Calculated properties

CoPd in P-6m2 was studied in MACE-MPA-0 (machine-learned potential) (remark: without LO-TO splitting), where its highest zone-center phonon frequency equals 226 cm-1.
Ca3CS in Pm-3m was studied in LDA (remark: without LO-TO splitting), where its highest zone-center phonon frequency equals 415 cm-1.
ZrSiN2O in Cc was studied in SevenNet-0+D3(BJ) (machine-learned potential) (remark: without LO-TO splitting), where its highest zone-center phonon frequency equals 989 cm-1.
Within PET-OMat-S (machine-learned potential), rutile iridium(IV) oxide (-3% uniaxial strain along [110]) (remark: without LO-TO splitting) is found to have a highest zone-center phonon frequency of 789 cm-1. When unstrained IrO2 (rutile, P42/mnm) is measured, the highest zone-centre phonon is 752 cm⁻¹ (Raman scattering).
Within PBE, B2 ruthenium monoaluminide (-0.5% biaxial strain in the (111) plane) (remark: without LO-TO splitting) is found to have a highest zone-center phonon frequency of 318 cm-1.
Within PET-OMat-S (machine-learned potential), V2TaWC4 in C2/m (remark: without LO-TO splitting) is found to have a highest zone-center phonon frequency of 692 cm-1.
Within PBE, β-trisilicon tetranitride (+2.4% uniaxial strain along [1-100]) (remark: without LO-TO splitting) is found to have a highest zone-center phonon frequency of 1016 cm-1. In experiments on unstrained Si3N4 (beta, P63/m), the highest zone-centre phonon is 1045 cm⁻¹ (ceramic, 300 K, micro-Raman).
A 2D sheet of AsSbSTe2 was studied in LDA (remark: without LO-TO splitting), where its highest zone-center phonon frequency equals 253 cm-1.
Within rev-vdW-DF2, HfPtS4 in P2/m (remark: without LO-TO splitting) is found to have a highest zone-center phonon frequency of 342 cm-1.
NiAgCu2 in Pmm2 was studied in PET-OMat-S (machine-learned potential) (remark: without LO-TO splitting), where its highest zone-center phonon frequency equals 238 cm-1.
GeSi5C6 in P3m1 was studied in PBE (remark: without LO-TO splitting), where its highest zone-center phonon frequency equals 908 cm-1.
Within CHGNet 0.3.0 (machine-learned potential), GeSi3 in P3m1 (+3% biaxial strain in the (0001) plane, other dimensions held) (remark: without LO-TO splitting) is found to have a highest zone-center phonon frequency of 333 cm-1. Measurements on Si0.75Ge0.25 (diamond-type random alloy, Fd-3m) find a highest zone-centre phonon of 502 cm⁻¹ (film, 300 K, Raman scattering).